Q: What does HSE06@PBE give for the (0001) surface of β-Ge3N4 (P63/m) (4.6 Å film)?
A: The theoretical min. direct gap is 1.506 eV.

Q: What does DFT-HSE06 give for In$_{3}$PAsSb(100) surface (Imm2) (slab thickness = 8.7 Å)?
A: The theoretical min. direct gap is 1.266 eV.

Task: estimate the DFT (LDA) result for PtSnS$_{2}$Se$_{2}$ (P2/m).
Answer: theoretical min. direct gap 0.461 eV

Q: What does HSE06@PBE give for CsRbAu2Se2 (Amm2)?
A: The theoretical min. direct gap is 2.723 eV.

Task: estimate the DFT-r2SCAN result for the (11-20) surface of Al2O3 (R3m) (7.5 Å film).
Answer: theoretical min. direct gap 4.134 eV
In the lab, bulk Al2O3 (R-3c) shows a band gap of 8.8 eV.

Task: estimate the HSE06@PBE result for a (11$\bar{2}$0) thin film of GaInPAs (around 8 Å in thickness, indices relative to the ordered structure's axes, outermost As exchanged for Sb).
Answer: theoretical min. direct gap 2.091 eV

Q: What does DFT-HSE06 give for the (100) surface of ScIn3Te4 (I-42m) (12.4 Å film)?
A: The theoretical min. direct gap is 0.803 eV.

Q: What does DFT (LDA) give for the (001) surface of galena (lead sulfide) (slab thickness = 17.7 Å)?
A: The theoretical min. direct gap is 0.846 eV.
As measured, bulk PbS (rocksalt, Fm-3m) has a smallest direct gap of 0.41 eV (300 K, direct).

Task: estimate the DFT-r2SCAN result for the (010) surface of GeSiO4 (P21/c) (4.4 Å film).
Answer: theoretical min. direct gap 3.971 eV

Q: What does HSE03 give for a sheet of GeSb2Se2Te2 (R3m) (1 layer)?
A: The theoretical min. direct gap is 1.143 eV.

Q: What does DFT-HSE06 give for the (11-20) surface of InAlPAs (P3m1) (6.1 Å film)?
A: The theoretical min. direct gap is 2.092 eV.

Q: What does PBE0@PBE give for beta-NaFeO2-type zinc germanium nitride?
A: The theoretical min. direct gap is 3.951 eV.
Measurements on ZnGeN2 (Pna21) find a band gap of 3.2 eV.

Q: What does DFT-HSE06 give for AgO$_{4}$I(100) surface (I$\bar{4}$2m) (slab thickness = 7.8 Å)?
A: The theoretical min. direct gap is 1.500 eV.

Q: What does DFT-HSE06 give for LiBGeO$_{4}$(100) surface (I$\bar{4}$) (slab thickness = 4.5 Å)?
A: The theoretical min. direct gap is 3.978 eV.

Task: estimate the DFT-HSE06 result for a (100) thin film of SnO$_{2}$ (tin dioxide) (roughly 11 angstroms thick).
Answer: theoretical min. direct gap 2.475 eV

Task: estimate the HSE06@PBE result for wurtzite cadmium selenide (P6$_{3}$mc).
Answer: theoretical min. direct gap 1.450 eV
In the lab, it shows a band gap of 1.74 eV (hexagonal).